| compound | space group | case | functional | remark | result | experiment |
|---|---|---|---|---|---|---|
| Sn3MgO4 | P-1 | - | LDA+U | - | effective mass of electrons 0.48 m_0 | - |
| tetragonal intermetallic NaBi | P4/mmm, tetragonal | (110) surface, 7.3 Å film | GGA-PBEsol | - | workfunction 3.81 eV | - |
| monoclinic MgGeO3 | Cm, monoclinic | - | GGA-PBEsol | - | calculated band-gap energy 0.30 eV | MgGeO3 (Pbca): optical gap 5.68 eV (polycrystal, 295 K, diffuse reflectance) |
| hexagonal ordered WGe0.5Si0.5 | P-6m2, hexagonal | (11-20) surface, 6.3 Å film | GGA-PBE | doubtful: it includes the strain energy of another functional's geometry | surface energy per unit area 1.65 J/m^2 | - |